{"compound": "SrPbHfTiO6", "space_group": "Pmm2, orthorhombic", "system": "uniaxial strain ∥ [100]: -1.2%", "method": "PET-MAD-S 1.6 (machine-learned potential)", "mean atomic volume [Å³/atom]": 13.2}
{"compound": "MgHgSe2", "space_group": "Pm", "system": "+1% biaxial strain in the (001) plane", "method": "PET-OMat-S+D3(BJ) (machine-learned potential)", "E_strain [meV per atom]": 1.271, "average in-plane normal stress (+ tensile, − compressive) [GPa]": 0.735}
{"compound": "Zr3CN", "space_group": "R3c", "method": "DFT (PBEsol)", "heat of formation [eV/atom]": -1.15}
{"compound": "PbGe3Se4", "space_group": "Pm, monoclinic", "method": "DFT-LDA", "mean atomic volume [Å³/atom]": 23.1}
{"compound": "brookite titanium(IV) oxide", "expt.": "formation enthalpy -941.8 kJ/mol (brookite, 298 K)", "method": "DFT (PBEsol)", "heat of formation [eV/atom]": -3.16}
{"compound": "dinickel germanide (Ni2Ge)", "space_group": "P6_3/mmc, hexagonal", "system": "at the lattice parameters of Ni2In", "method": "DFT (PBE)", "mean density of states in a window of roughly ±0.2 eV centred on EF [states/eV per atom]": 0.811, "maximum site-projected spin moment [μ_B]": 0.000}
{"compound": "Ba2SrSi6", "space_group": "P-3m1", "method": "DFT (PBEsol)", "mean density of states in a window of roughly ±0.2 eV centred on EF [states/eV per atom]": 0.308}
{"compound": "ordered Hf0.75Zr0.25O2", "space_group": "Pmmm, orthorhombic", "method": "DFT (PBEsol)", "theoretical density [g cm⁻³]": 9.836, "average nearest-neighbor distance ⟨dNN⟩ [Å]": 2.175, "lattice constant a [Å]": 3.558, "lattice parameter b [Å]": 5.032, "unit-cell parameter c [Å]": 7.116, "Zr-site bond length averaged over the 8 nearest neighbours [Å]": 2.190}
{"compound": "Li4Cr2O5", "space_group": "Fddd, orthorhombic", "method": "PBE+U", "maximum site-projected spin moment [μ_B]": 2.860}
{"compound": "8H-zinc(II) sulfide", "system": "uniaxial strain ∥ [0001]: +4.5%", "expt.": "unstrained ZnS (F-43m): highest zone-centre phonon 278 cm⁻¹ (at 16 K, by Raman scattering)", "method": "r2SCAN meta-GGA", "remark": "without LO-TO splitting", "maximum zone-center phonon frequency (no LO-TO splitting) [cm⁻¹]": 326}
{"compound": "TiWN", "space_group": "P3m1, trigonal", "method": "PET-OMat-S (machine-learned potential)", "minimum optical phonon frequency ω_min at the Γ point (imaginary modes negative) [cm⁻¹]": 145.9}
{"compound": "Zn8Se2Te3S3", "space_group": "Pm, monoclinic", "method": "HSE06@PBE", "calculated electronic band gap [eV]": 1.71}
{"compound": "Fe3Ni", "space_group": "Pm-3m, cubic", "system": "at the lattice parameters of Fe3Pt", "method": "DFT (PBE)", "average nearest-neighbor distance ⟨dNN⟩ [Å]": 2.642, "Ni-site bond length averaged over the 12 nearest neighbours [Å]": 2.642}
{"compound": "Ag3Cu3Ga2", "space_group": "P-6m2, hexagonal", "method": "DFT (PBE)", "mean density of states in a window of roughly ±0.2 eV centred on EF [states/eV per atom]": 0.314}
{"compound": "Ti2MnFe", "space_group": "P4/mmm, tetragonal", "system": "biaxially strained by +2.25% in the (001) plane, cell otherwise fixed", "method": "CHGNet 0.3.0 (machine-learned potential)", "E_strain [meV per atom]": 14.74, "average in-plane normal stress (+ tensile, − compressive) [GPa]": 6.654}
{"compound": "CrTiHfN3", "space_group": "P3m1, trigonal", "system": "(0001) in-plane biaxial strain of -1%", "method": "DFT (PBE)", "mean atomic volume [Å³/atom]": 9.9}
{"compound": "LaPtInSi2", "space_group": "Pmm2, orthorhombic", "system": "uniaxial strain ∥ [100]: -1%", "method": "DFT (PBE)", "Fermi-level density of states [states/eV per atom]": 0.373, "E_strain [meV per atom]": 0.403, "axial stress under uniaxial loading (tensile positive) [GPa]": -0.860}
{"compound": "NiWO4", "space_group": "P2/c", "system": "-3.6% uniaxial strain along [001], other dimensions held", "method": "DFT (PBEsol)", "remark": "doubtful: the gap is so narrow that the bands may be inverted", "orientationally averaged effective hole mass (harmonic average) [mₑ]": 0.940}
{"compound": "Cu2AlSn", "space_group": "P-6m2, hexagonal", "method": "DFT-LDA", "mean atomic volume [Å³/atom]": 16.1}
{"compound": "NbMo2ReS8", "space_group": "P3m1, trigonal", "method": "PBE+D3(BJ)", "theoretical density [g cm⁻³]": 5.752, "average nearest-neighbor distance ⟨dNN⟩ [Å]": 2.412, "lattice constant a [Å]": 3.199, "unit-cell parameter c [Å]": 23.70, "Mo-site bond length averaged over the 6 nearest neighbours [Å]": 2.410}
{"compound": "altaite (lead monotelluride)", "system": "(111) in-plane biaxial strain of +2.4%", "expt.": "unstrained PbTe (rocksalt, Fm-3m): smallest direct gap 0.32 eV (300 K, direct)", "method": "GW (G0W0 from PBE)", "calculated smallest direct gap [eV]": 0.865}
{"compound": "NbMoN2", "space_group": "P-3m1", "system": "+3% biaxial strain in the (11-20) plane", "method": "rSCAN", "calculated electronic band gap [eV]": 0.00}
{"compound": "ordered Si0.5Ge0.5", "space_group": "P3m1, trigonal", "method": "GFN1-xTB (tight binding)", "mean atomic volume [Å³/atom]": 23.1}
{"compound": "Ga3NPSb", "space_group": "P3m1", "method": "DFT (PBEsol)", "theoretical density [g cm⁻³]": 5.327, "average nearest-neighbor distance ⟨dNN⟩ [Å]": 2.204, "lattice constant a [Å]": 3.754, "unit-cell parameter c [Å]": 9.604, "mean radius of the first coordination shell around the gallium site [Å]": 2.235}
{"compound": "ordered Cd0.5Zn0.5O", "space_group": "P-4m2, tetragonal", "method": "r²SCAN+D3(BJ)-ATM", "minimum optical phonon frequency ω_min at the Γ point (imaginary modes negative) [cm⁻¹]": 95.64}
{"compound": "zinc silicon nitride (ZnSiN2)", "space_group": "P3m1, trigonal", "method": "DFT (PBE)", "remark": "doubtful", "static dielectric constant ε0": 11.1}
{"compound": "geikielite (magnesium titanium trioxide)", "space_group": "R-3, rhombohedral", "system": "at the lattice parameters of MgGeO3", "expt.": "unstrained MgTiO3 (R-3): band gap 3.7 eV (298 K)", "method": "DFT-LDA", "calculated smallest direct gap [eV]": 3.631}
{"compound": "AgAuSn2", "space_group": "P-3m1, trigonal", "method": "PET-OMat-S (machine-learned potential)", "shear modulus (VRH average) [GPa]": 13.96, "Young's modulus E in the Hill approximation [GPa]": 39.01, "C11 [GPa]": 73.50, "C12 [GPa]": 61.16, "C13 [GPa]": 44.82, "C33 [GPa]": 128.9}
{"compound": "AgAlTe2", "space_group": "I-42d", "expt.": "band gap 2.35 eV (chalcopyrite)", "method": "HSE06@PBE", "calculated smallest direct gap [eV]": 1.994}
{"compound": "ZrSn3S8", "system": "nanosheet", "method": "DFT (PBEsol)", "E_vac − E_VBM [eV]": 6.57}
{"compound": "CdCoF4", "space_group": "Cmmm, orthorhombic", "system": "spin-polarized, FM", "method": "rSCAN", "net magnetic moment μ [μB per atom]": 0.50}
{"compound": "Ga2NP", "space_group": "P-6m2, hexagonal", "system": "at the lattice parameters of Al2NP", "method": "RPBE", "remark": "doubtful", "mean density of states in a window of roughly ±0.2 eV centred on EF [states/eV per atom]": 0.060}